Calculated properties

Sn3C2Ge (space group I-4m2), +1.5% uniaxial strain along [110] by PBEsol → calculated E<sub>gap</sub> 0.00 eV
Ti3V2CN4 (space group R-3m), -1.2% uniaxial strain along [11-20] by LDA → atomic volume 8.8 Å³/atom
ordered Sn<sub>0.625</sub>Si<sub>0.375</sub> (space group P1, triclinic), under biaxial strain of -2.4% in the (001) plane by PBEsol → atomic volume 24.9 Å³/atom
GaSbSe<sub>2</sub>Te (space group R3m, rhombohedral) by PET-MAD-S 1.6+D3(BJ) (machine-learned potential) → atomic volume 26.1 Å³/atom
Hf<sub>2</sub>NbSi<sub>8</sub>Ti<sub>5</sub> (space group Pmm2, orthorhombic), under biaxial strain of +2.4% in the (010) plane, other dimensions fixed by PBEsol → calculated E<sub>gap</sub> 0.00 eV
BrCl<sub>2</sub>Na<sub>3</sub> (space group P-6m2, hexagonal) by r2SCAN → m<sub>e</sub>* 0.40 m0
ordered Hf<sub>0.25</sub>Zr<sub>0.75</sub>O<sub>2</sub> (space group Amm2, orthorhombic) by r2SCAN → m<sub>e</sub>* 0.87 m0
Co<sub>3</sub>Fe<sub>4</sub>Pt (space group P4/mmm, tetragonal), under biaxial strain of +2% in the (100) plane by PBE → c-axis lattice parameter 2.937 Å, theoretical density 10.03 g/cc, average nearest-neighbour interatomic distance 2.479 Å, min. Pt–1NN distance 2.609 Å, longest center-to-vertex distance in the Pt coordination polyhedron 2.968 Å, perpendicular strain ε<sub>⊥</sub> along the (100) normal -2.813 %
Hf2S (space group P63/mmc), -0.5% biaxial strain in the (11-20) plane by PET-OMat-S (machine-learned potential) → atomic volume 19.4 Å³/atom
Pd by PBE → bulk modulus B<sub>0</sub> 169 GPa [expt.: bulk modulus = 190.9 GPa (fcc)]
Al<sub>2</sub>AsO<sub>8</sub>P (space group I-4, tetragonal), under biaxial strain of -1.2% in the (001) plane by PBEsol → energy difference ΔE with respect to the unstrained lattice 0.815 meV/atom, half-trace of the in-plane stress tensor (compression negative) -0.387 GPa
AuBe (space group P213) by PET-OMat-S (machine-learned potential) → bulk modulus B<sub>0</sub> 144 GPa
WMoSSe3 (space group P3m1), -2.25% biaxial strain in the (0001) plane, other dimensions held by GFN1-xTB (tight binding) → calculated E<sub>gap</sub> 1.21 eV
B<sub>3</sub>CrTi (space group Cmcm, orthorhombic), using the TiMoB<sub>3</sub> cell parameters by optB88-vdW → electronic density of states near the Fermi level (within about 0.2 eV) 0.439 states/eV per atom, near-E<sub>F</sub> spin polarization 39.16 %, maximum spin magnetic moment on a single atom 1.302 μB
Ge<sub>2</sub>PdPt<sub>3</sub>Si<sub>2</sub> (space group Pm, monoclinic), under biaxial strain of +1.5% in the (010) plane, other dimensions fixed by LDA → electronic density of states near the Fermi level (within about 0.2 eV) 0.267 states/eV per atom, energy difference ΔE with respect to the unstrained lattice 7.948 meV/atom, half-trace of the in-plane stress tensor (compression negative) 5.504 GPa
Sn2ZnF6 (space group Immm) by HSE06@PBE → calculated E<sub>gap</sub> 4.15 eV
MnP-type FeAs (space group Pnma), +3% biaxial strain in the (001) plane, other dimensions held by PBEsol → calculated E<sub>gap</sub> 0.00 eV [expt.: unstrained FeAs (Pnma): band gap = 0 eV (metallic, no gap)]
Cs<sub>2</sub>F<sub>12</sub>Zn<sub>3</sub>Zr (space group R-3m, rhombohedral) by PET-OMat-S (machine-learned potential) → atomic volume 17.9 Å³/atom
HfN (space group P6<sub>3</sub>/mmc, hexagonal), +1.6% [0001] uniaxial strain by WC → calculated E<sub>gap</sub> 0.00 eV [expt.: unstrained HfN (Fm-3m): band gap = 0 eV (a metal, no gap)]
hP12-WB2 (space group P63/mmc) by LDA → electronic density of states near the Fermi level (within about 0.4 eV) 0.260 states/eV per atom
ordered Zr<sub>0.5</sub>Ti<sub>0.5</sub>NBr (space group Pmm2, orthorhombic) by PBE+D3(BJ) → frequency of the lowest Γ-point optical mode (negative values denote imaginary frequencies) 51.89 cm⁻¹
C<sub>3</sub>PbSn<sub>2</sub> (space group P3m1, trigonal) by HSE06 (remark: doubtful: the pseudopotential, basis or grid may have caused an error) → calculated smallest direct gap 1.707 eV
GeSe, sheet, +1.6% uniaxial strain in its plane, at right angles to a shortest lattice vector, other dimensions held by PBEsol (remark: doubtful: the k-points may have missed a band edge, or a crossing of bands) → m<sub>e</sub>* 0.31 m0
CrHf<sub>4</sub>N<sub>6</sub>Nb (space group P-3m1, trigonal) by r2SCAN+rVV10 → electronic density of states near the Fermi level (within about 0.4 eV) 0.292 states/eV per atom, near-E<sub>F</sub> spin polarization -4.99 %, maximum spin magnetic moment on a single atom 2.167 μB